1. VPt2Pd6 (Fmmm), (100) surface, 5.8 Å film: MS-PBEl theoretical band-gap energy 0.00 eV
2. Ca1 P1 (P-62m): DFT (r2SCAN) strong-absorption onset (α = 10 μm⁻¹) 2.085 eV, 589 nm reflectivity 32.77 %, n at 589 nm 3.594, extinction coefficient k at 589 nm 0.528, n at 193 nm 1.341, extinction coefficient k at 193 nm 1.795
3. C4 Ta1 Zr4 (I4/m), (100) slab, t_film = 10.9 Å: HISS electronic DOS in a window of about ±0.2 eV centered on the Fermi energy 0.340 states/eV per atom
4. Ge1 Si1 (Fmmm), (010) slab, H-terminated 14.3 Å slab: DFT (r2SCAN) valence band maximum below the vacuum level 4.41 eV
5. Mn2Fe5Al (I4/mmm), (100) surface, 9.7 Å film: hybrid DFT (HSE06) maximum local spin moment 3.724 μB
6. cubic Nb3Sn, Ti_Nb, on 1 of 24 sublattice sites: r2SCAN+SOC (remark: doubtful: the cells may differ in a second way, such as a distortion that only some of them made, so their differences needn't come from the stated change) electronic DOS in a window of about ±0.4 eV centered on the Fermi energy 1.101 states/eV per atom
7. NiAs-type IrSn (P63/mmc): WC theoretical band-gap energy 0.00 eV
8. TaSnSe2 (P63/mmc), neutral B interstitial, 32-atom cell: optB86b-vdW (remark: doubtful: the cells may differ in a second way, such as a distortion that only some of them made, so their differences needn't come from the stated change) electronic DOS in a window of about ±0.4 eV centered on the Fermi energy 0.254 states/eV per atom
9. Al1 H6 Lu1 (Fm-3m): PBEsol+D3(BJ) ΔHf -0.13 eV per atom
10. Cd4ZnS4Se (R3m), (11-20) surface, 8.2 Å film: sX-LDA theoretical band-gap energy 2.35 eV
11. NaGaO2, (010) film, about 7 Å thick, with Cu for the outermost Na: DFT (r2SCAN) valence band maximum below the vacuum level 5.80 eV
12. Hf1 Mg2 N1 P3 Ti1 (C2/m): MACE-MPA-0 (machine-learned potential) Debye temperature from elastic constants 451.4 K
13. Au2 Mo1 Ni1 (P4mm): DFT (PBEsol) electronic DOS in a window of about ±0.4 eV centered on the Fermi energy 0.688 states/eV per atom
14. Al3 Co1 Cu2 Hf2 Zr1 (Amm2), (010) slab, t_film = 22.3 Å: DFT (r2SCAN) electronic DOS in a window of about ±0.2 eV centered on the Fermi energy 0.628 states/eV per atom
15. Al1 Rb1 S2 (Ama2), (110) slab, t_film = 13.1 Å: SevenNet-0+D3(BJ) (machine-learned potential) surface formation energy 0.62 J m-2
16. spinel Mg2GeO4, Pt_Ge, on 1 of 8 sublattice sites: r2SCAN+D3(BJ) theoretical widest gap in the density of states around EF 1.596 eV, theoretical gap between the highest occupied and lowest unoccupied levels 0.000 eV [expt.: Mg2GeO4 (spinel, Fd-3m): optical gap 5.1 eV (film, spectroscopic ellipsometry)]
17. LaCoO3 (Pnma), (100) surface, 8.0 Å film: hybrid DFT (HSE06) (remark: doubtful) theoretical band-gap energy 1.25 eV [expt.: bulk LaCoO3 (rhombohedral distorted perovskite, R-3c): band gap 0.6 eV]
18. Cd3ZnS4 (Cc): HSE12s theoretical widest gap in the density of states around EF 2.377 eV, theoretical gap between the highest occupied and lowest unoccupied levels 2.377 eV
19. Fe1 Hf1 Mg1 Sc1 (P4mm), (110) slab, t_film = 10.8 Å: DFT (LDA) electronic DOS in a window of about ±0.2 eV centered on the Fermi energy 0.787 states/eV per atom
20. Co2 Fe7 Ni4 Pt1 (P2/m), Cu_Co, on 1 of 4 sublattice sites: DFT (r2SCAN) cell parameter a 5.789 angstrom, lattice parameter b 3.491 angstrom, lattice parameter c 8.180 angstrom, average of the 12 shortest interatomic distances from the doping site 2.564 angstrom, relative change in mean atomic volume -0.374 %
21. Ge1 Si2 Sn2 (P-1), As_Ge, on 1 of 6 sublattice sites: DFT (r2SCAN) cell parameter a 4.235 angstrom, lattice parameter b 5.933 angstrom, lattice parameter c 11.00 angstrom, average of the 4 shortest interatomic distances from the doping site 2.604 angstrom, relative change in mean atomic volume 0.493 %
22. O4 S1 Te1 (Cc): DFT (LDA) theoretical widest gap in the density of states around EF 2.979 eV, theoretical gap between the highest occupied and lowest unoccupied levels 2.979 eV
23. Si2 Y1, (10-11) surface slab, about 8 Å thick, with germanium in place of the outermost silicon: DFT (PBEsol) avg. NN distance rNN 2.567 angstrom, thickness excluding van der Waals radii 6.570 angstrom, distance from a substituent to the closest unsubstituted atom of the slab 2.434 angstrom
24. Ag2 Co2 Cu1 Ru1 (C2/m): PBEsol+DMFT largest long-lived d-shell local moment in the paramagnetic state 1.414 μB, maximum instantaneous local moment of a d shell 1.809 μB, effective mass enhancement 2.769